First-principles data

Calculations on ordered SnS1.25Se0.75 (space group R3m) (-2.25% axial strain in the [1-100] direction) with r2SCAN meta-GGA yield a mean transverse strain of 0.538 %.

With optB88-vdW, we obtain for Hf2Se10Ta2Ti (space group P3m1) ((0001) in-plane biaxial strain of +1.5%) a density of states within about 0.4 eV of the Fermi level of 0.355 states/eV per atom.

Calculations on c-HfO2 (pressure: 12 GPa) with DFT (PBE) yield a calculated smallest direct gap of 3.915 eV. In the lab, HfO2 (monoclinic, P21/c) at ambient pressure shows a smallest direct gap of 5.61 eV (powder, 300 K, diffuse reflectance).

Calculations on ordered Ga0.5Al0.5As (space group P3m1) (cell parameters taken from GaAlP2) with DFT (PBEsol) yield a mean distance to the nearest neighbour of 2.361 Å and a mean distance from the As site to its 4 nearest neighbours of 2.362 Å.

With DFT (PBEsol), we obtain for Bi2PbSnO6 (space group R-3) (remark: doubtful) a hole mass (harmonic mean over directions) of 1.143 m_e.

With r2SCAN meta-GGA, we obtain for CsLiCdF4 (space group P4/mmm) an electron effective mass of 0.58 electron masses.

With SevenNet-l3i5 (machine-learned potential), we obtain for O5Sb2Si (space group Cmc2_1) a volume of 14.0 Å³ per atom.

Calculations on H4Na2NiO10Se2 (space group P-1) ((100) in-plane biaxial strain of +2%) with DFT (PBE) (remark: doubtful: the differences between the cells may be largely numerical noise or rounding) yield a hole mass (harmonic mean over directions) of 7.672 m_e.

With SevenNet-0 (machine-learned potential), we obtain for CdO6Sc2Zn2 (space group R3m) a lowest optical phonon at the zone centre (negative if imaginary) of 46.19 cm⁻¹.

Calculations on beta-SnS (space group Cmcm) (+2.4% uniaxial strain along [001]) with mBJ yield a hole mass (harmonic mean over directions) of 0.185 m_e. As measured, unstrained SnS (orthorhombic, Pnma) has a hole mass of 0.95 m_e (density-of-states).

With optB88-vdW, we obtain for Sr3ZrTi2O9 (space group P-3m1) an electron effective mass of 0.62 electron masses.

With PET-MAD-S 1.6 (machine-learned potential), we obtain for Si4Ta3Zr (space group Pm) a formation energy of -0.60 eV per atom.